Calculated properties

| Compound | Space group | System | Theory | Remark | Result | expt. |
|---|---|---|---|---|---|---|
| NaCsHI | P4mm, no. 99 | - | LDA | doubtful | reciprocal of the direction-averaged inverse hole effective mass 1.942 mₑ | - |
| HfZrTiTe6 | P3m1 | +1.5% biaxial strain in the (0001) plane, other dimensions held | optB88-vdW | - | mean density of states in a window of roughly ±0.2 eV centred on EF 0.333 states/eV per atom; strain energy Es 4.113 meV/atom; mean in-plane stress σ∥ (positive = tensile) 1.423 GPa | - |
| MnCdS2 | R3m, no. 160 | - | WC | not the ground state | max. atomic spin moment ms 4.184 μB | - |
| cubic SrRuO3 | Pm-3m | - | LDA | not the ground state; doubtful | max. atomic spin moment ms 0.820 μB | SrRuO3 (perovskite, Pnma): ordered moment 1.4 μB (for Ru, neutron diffraction) |
| HfSiO4 | Cmmm, no. 65 | - | GGA-PBEsol | doubtful: it includes the strain energy of another functional's geometry | enthalpy of formation -3.0 eV per atom | HfSiO4 (hafnon (zircon structure), I41/amd): formation enthalpy -2050.6 kJ/mol (298 K, drop solution calorimetry) |
| CaBe2Ge2-type Ni2LaAs2 | - | -3.6% biaxial (001) strain at constant perpendicular cell length | GGA-PBE | doubtful | strain energy Es 39.49 meV/atom | - |
| Zr2SrCaO6 | P4/mmm, no. 123 | - | MACE-MPA-0+D3(BJ) (machine-learned potential) | - | energy relative to the Amm2 phase 29.66 meV/atom | - |
| Th5Sn3 | P63/mcm | - | GGA-PBEsol | - | bulk modulus 77 GPa | - |
| Mn | Im-3m, no. 229 | - | GGA-PBEsol | - | mean atomic volume 10 A^3/atom | Mn (I-43m): volume 12.21 Å³/atom (298 K, diffraction) |
| rock-salt VO | Fm-3m | - | PBEsol+U | - | magnetic moment per atom 0.0 μB per atom | - |
| FePt | R-3m, no. 166 | under biaxial strain of -3% in the (0001) plane | GGA-PBEsol | not the ground state | magnetic moment per atom 0.0 μB per atom | unstrained FePt (P4/mmm): saturation moment per atom 1.7 μB (magnetization) |
| SnZrN2Cl2 | - | nanosheet, +1% in-plane biaxial strain | GGA-PBEsol | - | calculated smallest direct gap 1.550 eV | - |
| InAlSc2Y2N6 | P2/m, no. 10 | - | r²SCAN | - | lattice constant a 5.677 Å; cell parameter along the b axis 3.296 Å; length of lattice vector c 7.912 Å; crystal density 5.537 g cm⁻³; average distance from each atom to its closest neighbor 2.265 Å; ∠(a, c) of the conventional cell 90.28 degrees | - |
| Ge2V2Te5 | P-3m1 | - | r²SCAN | - | mean density of states in a window of roughly ±0.2 eV centred on EF 0.641 states/eV per atom; degree of spin polarisation around EF 90.36 %; max. atomic spin moment ms 2.252 μB | - |
| Mn2LaSi2 | I4/mmm, no. 139 | - | GGA-PBEsol | - | magnetic moment per atom 0.7 μB per atom | net moment 0.688 μB/atom (give or take 0.08, the ferromagnetic component of a canted order, at 3 K, by neutron diffraction, on a powder) |
| CoIr | R-3m, no. 166 | under biaxial strain of +1% in the (0001) plane | GGA-PBEsol | - | mean atomic volume 13 A^3/atom | - |
| mu-Co6Nb7 | - | under biaxial strain of +1.5% in the (0001) plane | GGA-PBE | - | out-of-plane strain ε⊥ for the (0001) orientation -1.133 % | - |
| AgCuIn4 | I422 | +3% uniaxial strain along [001], other dimensions held | GGA-PBEsol | - | calculated band gap Eg 0.0 eV | - |
| Zn3CaO4 | Cm, no. 8 | - | GGA-PBE | doubtful: it includes the strain energy of another functional's geometry | enthalpy of formation -1.7 eV per atom | - |
| Al2MgO4 spinel | - | -1.5% biaxial (001) strain at constant perpendicular cell length | GGA-PBE | - | calculated band gap Eg 5.7 eV | - |
| Nb3CB2 | Amm2, no. 38 | - | GGA-PBEsol | - | mean density of states in a window of roughly ±0.4 eV centred on EF 0.397 states/eV per atom | - |
| PbGeCO | P3m1, no. 156 | - | r²SCAN | - | lattice constant a 3.765 Å; length of lattice vector c 5.378 Å; crystal density 7.744 g cm⁻³; average distance from each atom to its closest neighbor 2.131 Å | - |
| WHf | Pm-3m, no. 221 | - | LDA | - | mean atomic volume 17 A^3/atom | - |
| Pd2PtVSi4 | Pm, no. 6 | - | GGA-PBE | - | crystal density 8.018 g cm⁻³; average distance from each atom to its closest neighbor 2.464 Å; lattice constant a 5.696 Å; cell parameter along the b axis 3.263 Å; length of lattice vector c 6.366 Å; ∠(a, c) of the conventional cell 90.44 degrees | - |